Computed values

1. rhombohedral YWN3 (space group #161), -2% uniaxial strain along [11-20]: PET-OMat-S+D3(BJ) (machine-learned potential) volume 12.1 Å^3/atom
2. HfSiC2 (space group R3m): HSE06 calculated E_gap 2.04 eV
3. trigonal LuTiSbO6 (space group #149), on the lattice of LuHfSbO6: HSE06 calculated direct gap E_g,dir 4.135 eV
4. orthorhombic Al4NAs3 (space group #38): GFN1-xTB (tight binding) (remark: doubtful: it relaxed to a cell whose proportions differ from the given one's by over 8%; without LO-TO splitting) maximum zone-center phonon frequency (no LO-TO splitting) 469 cm-1
5. rhombohedral VGaF6 (space group #148), +2.25% biaxial strain in the (0001) plane: r2SCAN largest on-site spin moment 1.656 Bohr magnetons, total energy per atom referenced to zero strain 1.553 meV atom⁻¹, average in-plane stress (σ_xx + σ_yy)/2 (tensile > 0) 0.890 GPa
6. KPdO6Br (space group P312): SevenNet-0+D3(BJ) (machine-learned potential) K_0 49 GPa
7. L12 Ni3Fe (space group Pm-3m), +2.4% biaxial strain in the (001) plane: HSE06 magnetic moment per atom 1.51 μB/atom [experiment: unstrained Ni3Fe (Pm-3m): saturation moment per atom 1.183 μB (magnetic induction)]
8. trigonal InSnSb (space group #156): r2SCAN c13 28.07 GPa, c33 56.58 GPa, c44 28.45 GPa, polycrystalline Poisson's ratio ν (Hill average) 0.240, longitudinal wave velocity of the polycrystalline aggregate 3.227 km/s, transverse sound velocity v_t of the polycrystalline aggregate 1.887 km/s